{"formula": "HfSnS2Se2", "sg": "C2", "xc": "HSEsol", "theoretical bandgap [eV]": 1.83}
{"formula": "YAlN2", "sg": "P3m1, #156", "xc": "GGA-PBEsol", "hole conductivity effective mass (directional harmonic mean) [m₀]": 1.903, "Voigt–Reuss–Hill shear modulus [GPa]": 42.54, "Young's modulus (Voigt–Reuss–Hill average) [GPa]": 115.8, "elastic stiffness coefficient c11 [GPa]": 199.9, "elastic stiffness coefficient c12 [GPa]": 92.72}
{"formula": "YAlO3", "sg": "R-3, #148", "case": "at 8 GPa", "xc": "GGA-PBEsol", "relative change in volume ΔV/V0 [%]": -4.085}
{"formula": "CoFe2O4", "sg": "Fd-3m, #227", "case": "-2% biaxial strain in the (001) plane", "experiment": "unstrained CoFe2O4 (spinel, Fd-3m): saturation moment per atom 0.529 μB", "xc": "PBE+U", "magnetization M [μB/atom]": 1.86}
{"formula": "NbVN2", "sg": "Pmm2", "case": "-0.5% uniaxial strain along [100]", "xc": "MACE-MPA-0 (machine-learned potential)", "strain energy [meV per atom]": 0.316, "axial stress under uniaxial loading (tensile positive) [GPa]": -2.073}
{"formula": "KLaHf2O6", "sg": "Amm2", "xc": "rVV10+U", "theoretical bandgap [eV]": 3.48}
{"formula": "InGaAlP3", "sg": "P3m1, #156", "xc": "LDA", "heat of formation [eV/atom]": -0.40}
{"formula": "Na6Cl5I", "sg": "Cmmm, #65", "case": "+1.5% biaxial strain in the (001) plane", "xc": "GGA-PBEsol", "V/N [Å³ per atom]": 24.5}
{"formula": "Sr2PbO4", "sg": "Pbam, #55", "experiment": "band gap 1.75 eV (orthorhombic Pbam, powder, 300 K, UV-Vis diffuse reflectance)", "xc": "HSE06@PBE", "theoretical direct gap Eg,dir [eV]": 2.818}
{"formula": "NaScF4", "sg": "P-6, #174", "xc": "r²SCAN", "cell parameter a [angstrom]": 5.803, "c-axis lattice parameter [angstrom]": 6.488, "volumetric mass density [g cm⁻³]": 3.789, "mean nearest-neighbour distance [angstrom]": 2.174, "shortest F nearest-neighbour distance [angstrom]": 2.123, "maximum first-shell F–neighbour separation r_max [angstrom]": 2.692}
{"formula": "AlTaO4", "sg": "Cmc2_1, #36", "experiment": "AlTaO4 (C2/m): volume 11.73 Å³/atom (diffraction)", "xc": "SevenNet-0 (machine-learned potential)", "V/N [Å³ per atom]": 12.2}
{"formula": "Ru2P", "sg": "Pnma, #62", "xc": "GGA-PBE", "D(E) averaged from about 0.4 eV below to about 0.4 eV above EF [states/eV per atom]": 0.897}
{"formula": "Zr3HfO8", "sg": "Pmmm, #47", "xc": "r²SCAN", "heat of formation [eV/atom]": -3.77}
{"formula": "MgMnS2", "sg": "P-4m2, #115", "xc": "SevenNet-0+D3(BJ) (machine-learned potential)", "Voigt–Reuss–Hill shear modulus [GPa]": 17.11, "Young's modulus (Voigt–Reuss–Hill average) [GPa]": 46.79, "largest normal-mode wavenumber at the simulation cell's Brillouin-zone center [1/cm]": 335.7, "Poisson's ratio (Voigt–Reuss–Hill average)": 0.367, "longitudinal sound velocity vl (polycrystalline) [km/s]": 5.424, "vt (polycrystal) [km/s]": 2.486}
{"formula": "InGa3Se4", "sg": "P3m1, #156", "xc": "r²SCAN+D3(BJ)", "theoretical bandgap [eV]": 1.00}
{"formula": "InB5N3P3", "sg": "P3m1", "xc": "rev-vdW-DF2", "remark": "doubtful: the k-mesh, or the interpolation on it, may be too coarse", "D(E) averaged from about 0.4 eV below to about 0.4 eV above EF [states/eV per atom]": 0.096}
{"formula": "ZrTiO4", "sg": "I4_1/a, #88", "experiment": "ZrTiO4 (zirconium titanate, Zr/Ti disordered, Pbcn): highest zone-centre phonon 790 cm⁻¹ (powder, Raman spectroscopy)", "xc": "GGA-PBEsol", "remark": "without LO-TO splitting", "highest-frequency Γ mode without LO–TO splitting [1/cm]": 760}
{"formula": "GaAs", "experiment": "volume 22.59 Å³/atom (diffraction)", "xc": "LDA", "V/N [Å³ per atom]": 22.2}
{"formula": "YAl3N4", "sg": "Cm", "xc": "GGA-PBEsol", "theoretical bandgap [eV]": 2.41}
{"formula": "Zr4Se5S3", "sg": "Cm, #8", "xc": "r²SCAN+D3(BJ)", "volumetric mass density [g cm⁻³]": 4.852, "mean nearest-neighbour distance [angstrom]": 2.595, "cell parameter a [angstrom]": 12.61, "length of lattice vector b [angstrom]": 7.283, "c-axis lattice parameter [angstrom]": 7.658, "lattice angle β of the conventional cell [deg]": 123.6}
{"formula": "ZrTiN2Br2", "sg": "Pmm2, #25", "xc": "LDA", "heat of formation [eV/atom]": -2.12}
{"formula": "Ga2SeS", "sg": "P63mc", "xc": "PBEsol+D3", "hole conductivity effective mass (directional harmonic mean) [m₀]": 0.287}
{"formula": "CdGa2Se4", "sg": "P1, #1", "xc": "PET-OMat-S (machine-learned potential)", "energy relative to the I-4 ordering [meV per atom]": 29.79}
{"formula": "alpha-quartz GeO2", "case": "+2.4% biaxial strain in the (0001) plane, other dimensions held", "experiment": "unstrained GeO2 (hexagonal, quartz type, P3121): band gap 6.6 eV", "xc": "HSE06@PBE", "theoretical bandgap [eV]": 4.93}
{"formula": "HgZnS2", "sg": "Cm", "xc": "Stillinger-Weber (force field)", "remark": "without LO-TO splitting", "highest-frequency Γ mode without LO–TO splitting [1/cm]": 449}
{"formula": "Na5AlSe2S2", "sg": "P2_1, #4", "xc": "GGA-PBEsol", "heat of formation [eV/atom]": -1.11}
{"formula": "Sn2TiTaO6", "sg": "Pmm2, #25", "case": "+2% biaxial strain in the (001) plane", "xc": "r²SCAN", "V/N [Å³ per atom]": 13.3}
{"formula": "LiAgGeO3", "sg": "Pmm2, #25", "case": "+0.5% uniaxial strain along [001]", "xc": "GGA-PBE", "cell parameter a [angstrom]": 3.081, "length of lattice vector b [angstrom]": 10.67, "c-axis lattice parameter [angstrom]": 5.136, "volumetric mass density [g cm⁻³]": 4.633, "mean nearest-neighbour distance [angstrom]": 1.870, "shortest Ag nearest-neighbour distance [angstrom]": 2.239}
{"formula": "ZrTiGe2Si2", "sg": "F222, #22", "xc": "GGA-PBEsol", "D(E) averaged from about 0.2 eV below to about 0.2 eV above EF [states/eV per atom]": 0.361}
{"formula": "ZrSSe", "sg": "P3m1", "case": "-1.2% uniaxial strain along [11-20]", "xc": "PET-OMAD-S+D3(BJ) (machine-learned potential)", "V/N [Å³ per atom]": 21.4}
{"formula": "W2MoSi6", "sg": "C222, #21", "case": "+1% biaxial strain in the (001) plane, other dimensions held", "xc": "GGA-PBEsol", "strain energy [meV per atom]": 4.267, "average in-plane stress (tensile positive) [GPa]": 5.010}
{"formula": "HfZrO4", "sg": "P2_1, #4", "case": "+2.4% biaxial strain in the (001) plane", "xc": "GGA-PBEsol", "theoretical bandgap [eV]": 3.83}